{"formula": "cubic potassium trifluorozincate", "case": "at the r2SCAN geometry", "xc": "RPA", "bulk modulus [GPa]": 81, "expt.": "bulk modulus 80 GPa (adiabatic)"}
{"formula": "monazite lanthanum orthophosphate", "xc": "revPBE", "bulk modulus [GPa]": 90, "expt.": "bulk modulus 125 GPa (single crystal, high-pressure single-crystal X-ray diffraction)"}
{"formula": "rocksalt potassium chloride", "xc": "r2SCAN+D3", "bulk modulus [GPa]": 21, "expt.": "bulk modulus 17 GPa (300 K, isothermal)"}
{"formula": "CrOCl (chromium(III) oxychloride)", "sg": "Pmmn", "xc": "HSE06+D3", "bulk modulus [GPa]": 50, "expt.": "bulk modulus 29 GPa (orthorhombic FeOCl-type layered ambient phase, single crystal, single-crystal x-ray diffraction in diamond anvil cell)"}
{"formula": "triclinic copper(II) tungstate", "xc": "r2SCAN meta-GGA", "bulk modulus [GPa]": 118, "expt.": "bulk modulus 139 GPa"}
{"formula": "Be₃Al₂Si₆O₁₈ beryl", "xc": "revTPSS", "bulk modulus [GPa]": 176, "expt.": "bulk modulus 181 GPa (beryl, 298 K, adiabatic, isotropic average)"}
{"formula": "KTaO₃ (KTO)", "sg": "Pm-3m", "xc": "r2SCAN0", "bulk modulus [GPa]": 225, "expt.": "bulk modulus 235 GPa (cubic perovskite, adiabatic)"}
{"formula": "CaB₆ (calcium hexaboride)", "sg": "Pm-3m", "xc": "HSE06 hybrid DFT", "bulk modulus [GPa]": 156, "expt.": "bulk modulus 170 GPa (powder, synchrotron XRD in a diamond anvil cell at room temperature)"}